formula, symmetry, system, experiment, method, remark, result
CGe4Si4Sn, #160, -, -, r2SCAN, -, "near-Fermi-level density of states (DOS, window half-width ≈ 0.2 eV) 0.093 states/eV per atom"
scandium gallium aluminum oxide Sc2GaAlO6, #146, -, -, PW91, -, calculated minimum direct band gap 4.575 eV
B20 RhSi, #198, -, RhSi (P21/c): volume = 13.04 Å³/atom (diffraction), LDA, -, cell volume per atom 12.6 Å³/atom
As3Ga2In2P, #6, under biaxial strain of -1.2% in the (001) plane, -, PBEsol, -, longest P bond length in the first coordination shell 2.553 Å; out-of-plane strain normal to (001) 0.786 %
intermetallic TaMoW2, #10, -, -, SevenNet-0 (machine-learned potential), -, minimum optical phonon frequency ω_min at the Γ point (imaginary modes negative) 74.83 1/cm
Pb4S2SeTe, #65, -, -, PET-OMAD-S (machine-learned potential), -, E_f -0.46 eV/atom
GaAlP2, Cm, -1.2% uniaxial strain along [010], -, r2SCAN, "doubtful: the k-points may have missed a band edge, or a crossing of bands", effective mass of electrons 0.35 m0
AsGa2InSb2, #156, under biaxial strain of +1% in the (11-20) plane, -, SCAN, -, "near-Fermi-level density of states (DOS, window half-width ≈ 0.2 eV) 0.077 states/eV per atom"
gallium aluminum phosphide Ga3Al4P7, #160, "R3m chemical order, 43% hetero-pairs", -, LDA, -, calculated minimum direct band gap 1.766 eV
Ba2AuSbS4, Pmmm, at 1 GPa, -, PBEsol, -, longest Ba bond length in the first coordination shell 3.303 Å; volume strain ε_V -2.700 %
cadmium chloride CdCl2, #115, -, "CdCl2 (R-3m): refractive index = 1.714 (at 589 nm, least principal value)", PBE+D3(BJ), -, minimum optical phonon frequency ω_min at the Γ point (imaginary modes negative) 48.19 1/cm; mean clamped-ion dielectric constant 3.195; orientationally averaged refractive index in the long-wavelength limit 1.788
Na3As-type Na3Sb, -, "+1.5% biaxial strain in (0001), no Poisson relaxation", -, r2SCAN, -, minimum optical phonon frequency ω_min at the Γ point (imaginary modes negative) 46.36 1/cm